[HSE] CoI₂F₂ in Cmmm, #65: calculated band gap = 0.11 eV
[r²SCAN] Ca₂AlSi₂ in Immm, #71: states at the Fermi level = 0.36 per eV per atom
[r2SCAN+rVV10] WSe2 in C2/m: sunlight absorbed by an opaque piece = 64 %, daylight through a 10 nm film = 52 %, width of hyperbolic range = 0.00 eV, mean interband ε2 from 800 to 2500 nm = 13
[r2SCAN+rVV10] molybdenum nitride trichloride in P1̄, #2: elastic constant (C45) = 1.8 GPa, elastic constant (C46) = 0.1 GPa, elastic constant (C56) = 2.2 GPa
[HSE] lanthanum chromite in Imma, #74: sizes of the largest moments within atomic spheres (Cr) = 2.40 μB; vs measured: LaCrO3 (Pnma): ordered moment = 2.8 μB (for Cr, give or take 0.2)
[r²SCAN] V₂WPt₈ in C2/m, #12: plasma frequency = 2.34 eV, rms Fermi velocity = 2.16 ×10⁵ m/s, resistivity times mean free path = 21.9 ×10⁻¹⁶ Ω m², lowest plasma frequency = 1.66 eV, highest plasma frequency = 2.92 eV, resistivity times mean free path along best axis = 14.3 ×10⁻¹⁶ Ω m²
[r2SCAN + spin-orbit coupling] Ba₂SrB₆O₁₂ in R3̄c, #167: valence spin splitting = 0.00 meV, valence spin splitting coefficient α = 0.00 eV Å, conduction spin splitting = 0.00 meV, conduction spin splitting coefficient α = 0.00 eV Å
[r²SCAN] PrFe₄B₄ in P4₂/n, #86: largest spin moment within a sphere without 4f moments = 1.85 μB, best other order less best altermagnet = -82 meV per magnetic atom
[r²SCAN] Ni₅Ga₂Sn in I4/mmm, #139: interband ε2 (3 eV) = 7.8, interband ε2 (5 eV) = 13
[r2SCAN shifted to the HSE06 gap] Li₂SrPH in Cmcm, #63: refractive index at long wavelengths = 2.46, electronic permittivity = 6.05, refractive index at 589 nm = 2.70, birefringence at long wavelengths = 0.123, birefringence at 589 nm = 0.166, onset of direct absorption at 1 per μm = 2.53 eV
[r²SCAN] Ag₂PO₄ in Fddd, #70: mean Bader basin volume (Ag) = 16.9 Å³, mean Bader basin volume (P) = 2.9 Å³, mean Bader basin volume (O) = 13.3 Å³
[r2SCAN+rVV10] K₂NaAcCl₆ in P2₁/c, #14: mean Bader charge (K) = 0.87 e, mean Bader charge (Na) = 0.89 e, mean Bader charge (Ac) = 2.25 e, mean Bader charge (Cl) = -0.81 e